Computed values

| Crystal | Space group | System | Functional | Remark | Result | measured |
|---|---|---|---|---|---|---|
| GaHgSbTe | #160 | - | PET-MAD-S 1.6 (machine-learned potential) | - | cell volume per atom 32 Å3/atom | - |
| AuWTi2 | #40 | - | DFT (r2SCAN) | - | density 12.23 g/cm³; average nearest-neighbor distance 2.583 Å; lattice parameter along the a axis 5.029 Å; lattice constant b 7.246 Å; c-axis length 7.102 Å; average nearest-neighbor distance at the 14-coordinate W site 2.936 Å | - |
| In2BaTeSe3 | #5 | - | hybrid DFT (HSE06) | - | average nearest-neighbor distance around Te (CN = 2) 2.787 Å; average nearest-neighbor distance around Se (CN = 2) 2.612 Å | - |
| Zn2InMo | #123 | - | WC | - | cell volume per atom 17 Å3/atom | - |
| ZrMn2 | I4/mmm | - | WC | - | density of states within about 0.2 eV of the Fermi energy 1.133 states/eV per atom; average Fermi velocity 3.085 10⁵ m/s | - |
| VRb2AgO4 | #121 | at 2.5 GPa | BLYP | - | theoretical band gap E_g 2.3 eV | - |
| Cu5Au3 | #65 | -2.4% biaxial strain in the (001) plane | MACE-MPA-0 (machine-learned potential) | without LO-TO splitting | highest optical phonon frequency at Γ 209 1/cm | - |
| dicalcium cuprate | #71 | -3% uniaxial strain along [100] | optB88-vdW | - | cell volume per atom 12 Å3/atom | unstrained Ca2CuO3 (Immm): volume 12.56 Å³/atom (diffraction) |
| ordered ZnSe0.5Te0.5 | #160 | +2% biaxial strain in the (0001) plane | DFT (LDA) | - | theoretical smallest direct gap 0.366 eV | unstrained ZnSe0.5Te0.5 (alloy, F-43m): band gap 2.12 eV |
| NaYIn2Cl6 | R3 | - | hybrid DFT (HSE06) | - | theoretical band gap E_g 4.6 eV | - |
| AuW | #67 | - | hybrid DFT (HSE06) | - | lowest Γ-point phonon frequency excluding acoustic modes (imaginary reported as negative) -35.43 1/cm | - |
| magnesium cyanamide | #166 | +0.5% uniaxial strain along [0001] | DFT (r2SCAN) | - | E_strained − E_unstrained 0.287 meV/atom; uniaxial normal stress (compression negative) 1.880 GPa | - |
| stannite-type copper zinc silicon sulfide | - | - | DFT (PBEsol) | - | K_0 92 GPa | - |
| ordered ZnSe0.75Te0.25 | #8 | - | PET-MAD-S 1.6 (machine-learned potential) | - | Hill shear modulus 27.24 GPa; Young's modulus (Voigt–Reuss–Hill average) 70.33 GPa; Poisson's ratio from the Hill-averaged bulk and shear moduli 0.291; polycrystalline longitudinal sound velocity 4.147 km s⁻¹; S-wave velocity of the polycrystalline material 2.252 km s⁻¹; Θ_D (elastic) 258.6 K | - |
| Ba2PCl | #166 | - | PET-OMat-S (machine-learned potential) | - | cell volume per atom 36 Å3/atom | volume 35.15 Å³/atom (diffraction) |
| Zn3SrSi | #107 | - | PET-MAD-S 1.6 (machine-learned potential) | - | K_0 63 GPa | - |